First-principles data

formula & space group & system & functional & remark & result & experimental value \\
\hline
Li2PdI6 & - & Mg substituting for Li in a sheet, 1 in 8 & HISS & doubtful: differences from other cells or methods may come from unequal k-meshes, smearings or other settings & computed largest gap near E_F 0.856 eV; computed HOMO-LUMO gap 0.288 eV; maximum spin magnetic moment on a single atom 0.435 Bohr magnetons & - \\
orthorhombic ZnCu2SiS4 & - & - & LC-ωPBE & - & computed largest gap near E_F 7.796 eV; computed HOMO-LUMO gap 7.796 eV & band gap 3.04 eV (orthorhombic, wurtzite-derived) \\
chalcopyrite InAgS2 & - & Co atom occupying an In lattice site (CoIn), substituted fraction x = 1/8 & mTASK & - & computed largest gap near E_F 0.797 eV; computed HOMO-LUMO gap 0.065 eV & undoped InAgS2 (chalcopyrite, I-42d): band gap 1.87 eV (direct) \\
TaYO4 & Pmn2_1, #31 & neutral Y vacancy (VY), 24-atom host supercell & HSEsol & - & computed largest gap near E_F 2.588 eV; computed HOMO-LUMO gap 2.588 eV; net magnetic moment of the simulation cell (spin only) 3 Bohr magnetons; maximum spin magnetic moment on a single atom 0.743 Bohr magnetons & undoped TaYO4 (P2/c): band gap 5.1 eV (powder, absorption edge and luminescence excitation) \\
ordered In0.25Al0.75N & Cmmm, #65 & - & PBEsol+D3(BJ) & - & computed largest gap near E_F 2.992 eV; computed HOMO-LUMO gap 2.992 eV & - \\
Ca2AlGeP & P21/m & neutral Al vacancy, 30-atom cell & HSE03 & - & computed largest gap near E_F 0.356 eV; computed HOMO-LUMO gap 0.000 eV & - \\
InCuSiSe4 & I-4, #82 & B atom occupying a Si lattice site (BSi), substituted fraction x = 1/5 & HSE06 hybrid DFT & - & computed largest gap near E_F 2.094 eV; computed HOMO-LUMO gap 0.000 eV & - \\
Ga7Te10 & R32, #155 & Al atom occupying a Ga lattice site (AlGa) (site 1 of 3), substituted fraction x = 1/14 & TASK & - & computed largest gap near E_F 1.654 eV; computed HOMO-LUMO gap 1.654 eV & - \\
Zn5MgS5Se & R3m, #160 & neutral Se self-interstitial (Se_i), 48-atom host supercell & SOGGA11-X & - & computed largest gap near E_F 4.388 eV; computed HOMO-LUMO gap 4.388 eV & - \\
SbTaO4 & Pnna, #52 & - & r2SCAN+rVV10 & - & computed largest gap near E_F 3.401 eV; computed HOMO-LUMO gap 3.401 eV & SbTaO4 (Pna21): band gap 3.7 eV (powder, diffuse reflectance) \\
ZrHg3S2Cl6 & P2_1/c, #14 & Au atom occupying a Hg lattice site (AuHg) (site 1 of 2), substituted fraction x = 1/6 & revM06 & doubtful: the run may have ended in a false, metastable or unconverged electronic or spin state & computed largest gap near E_F 3.001 eV; computed HOMO-LUMO gap 0.000 eV; net magnetic moment of the simulation cell (spin only) 0.000 Bohr magnetons; maximum spin magnetic moment on a single atom 0.000 Bohr magnetons & - \\
SnBaF6 & Fm-3m, #225 & neutral F vacancy (VF), 32-atom host supercell & HSE12 & - & computed largest gap near E_F 4.064 eV; computed HOMO-LUMO gap 2.370 eV; net magnetic moment of the simulation cell (spin only) 1 Bohr magnetons; maximum spin magnetic moment on a single atom 0.418 Bohr magnetons & - \\
CdTlSbBr6 & P312, #149 & neutral Br vacancy (VBr), 27-atom host supercell & HSE06 hybrid DFT & - & computed largest gap near E_F 1.808 eV; computed HOMO-LUMO gap 1.808 eV; net magnetic moment of the simulation cell (spin only) 1 Bohr magnetons; maximum spin magnetic moment on a single atom 0.449 Bohr magnetons & - \\
SrCrF4 & I4/mcm & neutral Cr-on-Sr antisite, 24-atom cell & HSE06 hybrid DFT & - & computed largest gap near E_F 3.710 eV; computed HOMO-LUMO gap 3.710 eV; net magnetic moment of the simulation cell (spin only) 20 Bohr magnetons; maximum spin magnetic moment on a single atom 3.423 Bohr magnetons & - \\
ordered Hg0.2Zn0.8S0.4Te0.6 & Cm, #8 & neutral S vacancy (VS) (next to 4 Zn), 30-atom host supercell & r2SCAN+D4 & - & computed largest gap near E_F 1.184 eV; computed HOMO-LUMO gap 1.184 eV & - \\
CuMoO4 & Cmcm & neutral Mo vacancy, 36-atom cell & HSE06 hybrid DFT & doubtful: the run may have ended in a false, metastable or unconverged electronic or spin state & computed largest gap near E_F 3.036 eV; computed HOMO-LUMO gap 3.036 eV; net magnetic moment of the simulation cell (spin only) 8 Bohr magnetons; maximum spin magnetic moment on a single atom 0.989 Bohr magnetons & - \\
Mg2Hg2ZnS5 & Cm & As substituting for S (next to 2 Hg, 1 Mg and 1 Zn), 1 in 15 & HSE06 hybrid DFT & - & computed largest gap near E_F 1.623 eV; computed HOMO-LUMO gap 0.000 eV & - \\
KNaHgTe$_{2}$ & I$\bar{4}$m2 & Rb on the K site, 1 in 9 & DD-RSH-CAM & - & computed largest gap near E_F 1.215 eV; computed HOMO-LUMO gap 1.215 eV & - \\
TiCaGeO5 & C2/c, #15 & - & HSE06 hybrid DFT & - & computed largest gap near E_F 4.517 eV; computed HOMO-LUMO gap 4.517 eV & - \\
TaGaO4 & I4_1md, #109 & - & DFT-LDA & - & computed largest gap near E_F 2.224 eV; computed HOMO-LUMO gap 2.224 eV & TaGaO4 (P2/c): band gap 4.61 eV (powder, diffuse reflectance) \\
Ga4ZnGeN6 & Cm, #8 & Si atom occupying a Ga lattice site (SiGa) (site 1 of 2), substituted fraction x = 1/12 & HSE06 hybrid DFT & - & computed largest gap near E_F 2.403 eV; computed HOMO-LUMO gap 0.000 eV & - \\
MgCdTe2 & P1 & Ga substituting for Cd (site 1 of 2), 1 in 8 & r2SCAN meta-GGA & doubtful: the moment doesn't fit the electron count, so bands are partly filled on this k-mesh & computed largest gap near E_F 1.406 eV; computed HOMO-LUMO gap 0.000 eV & - \\
Cd2HgSe3 & R3 & neutral Cd-on-Hg antisite (site 2 of 2), 24-atom cell & SCAN0 & - & computed largest gap near E_F 1.819 eV; computed HOMO-LUMO gap 1.819 eV & - \\
InGa7Te2Se6 & P1 & Sb substituting for Te (next to 1 Ga and 2 In), 1 in 4 & HSE06+D3(BJ) & - & computed largest gap near E_F 0.465 eV; computed HOMO-LUMO gap 0.000 eV & - \\